Computed values

- Al5GaWO12 (P1): SevenNet-l3i5 (machine-learned potential) lowest optical phonon at the zone centre (negative if imaginary) 153.8 cm⁻¹
- GeSb2Te4, freestanding sheet: HSE06 (remark: doubtful: the step to a band edge, which was taken from another method's bands, may not hold here) ionization potential 4.7 eV
- CuHfTiAs3 (Pmm2): PET-OMat-S (machine-learned potential) volume 17 Å³ per atom
- rhombohedral Bi (R-3m): PBEsol volume 34 Å³ per atom [expt.: volume = 34.99 Å³/atom (4 K, diffraction)]
- O3-NaScO2, -1.2% uniaxial deformation along [0001]: PBE lowest optical phonon at the zone centre (negative if imaginary) 165.9 cm⁻¹
- ZnGeN2 (R3m), under 15 GPa: PBEsol (remark: doubtful) shortest distance from N to its first shell of neighbours 1.752 Å
- AuAg2Sn2 (Aea2): r2SCAN (remark: doubtful: it includes the strain energy of another functional's geometry) formation energy 0.1 eV per atom
- Sr2CuO2Br (R-3m): r2SCANh calculated smallest direct gap 3.830 eV